Computed values

Sc<sub>3</sub>InGa<sub>2</sub>Al<sub>4</sub>P<sub>10</sub> (C2, monoclinic) | HSE06 | heat of formation -0.73 eV atom⁻¹
LiH3O2 (C2/m) | LDA | atomic volume 6.7 Å³/atom; vs measured: volume = 7.59 Å³/atom (diffraction)
Hf<sub>2</sub>CoNiSi<sub>4</sub> (Pm, monoclinic) | HSE06 | heat of formation -0.58 eV atom⁻¹
NiAlCl<sub>6</sub> (C2/m, monoclinic), +3% biaxial strain in the (100) plane | HSEsol | net magnetic moment μ 0.12 μ_B/atom
Na<sub>2</sub>GaH<sub>5</sub> (P4/mmm, tetragonal) | N12 | atomic volume 12.0 Å³/atom
Pb<sub>3</sub>SnTi<sub>2</sub>O<sub>9</sub> (P4/mmm, tetragonal), at 1.5 GPa | SCAN | electron effective mass m* 0.75 m₀
BaCoC<sub>2</sub>O<sub>6</sub> (R-3m, rhombohedral), spins alternating (10-11) planes | HSE06 | maximum site-projected spin moment 2.715 μB
Al<sub>2</sub>Te<sub>3</sub> (I4<sub>1</sub>md, tetragonal) | mBEEF | electron effective mass m* 0.44 m₀
LaBi (P4/mmm, tetragonal), on the lattice of LaSb | N12 | incompressibility 76 GPa; vs measured: LaBi (rock salt (B1), Fm-3m): bulk modulus = 52 GPa (powder, high-pressure synchrotron XRD)
Ba<sub>4</sub>BiTe<sub>2</sub>I (I4/mmm, tetragonal) | mBEEF | electron effective mass m* 0.39 m₀
SrIn<sub>2</sub>As<sub>2</sub> (R-3m, rhombohedral), on the lattice of SrAl2As2 | HSE06 | calculated band gap 1.02 eV
V2ReS3Se3 (Cm) | rVV10 | density of states N(E) averaged over approximately E<sub>F</sub> ± 0.2 eV 0.280 states/eV per atom | spin polarization around the Fermi energy -49.07 % | maximum site-projected spin moment 0.501 μB
MoMnCo<sub>6</sub> (P-6m2, hexagonal) | HSE06 (remark: doubtful) | atomic volume 13.1 Å³/atom
CaCu2Zn3O6 (P31m) | PBEsol+DMFT | largest long-lived d-shell local moment in the paramagnetic state 0.947 μB | max. d-shell μ<sub>inst</sub> 0.979 μB
SrZnAsH (R-3m) | r2SCAN | heat of formation -0.83 eV atom⁻¹
InGa2BAs4 (P-4m2) | HSE06 | calculated band gap 0.95 eV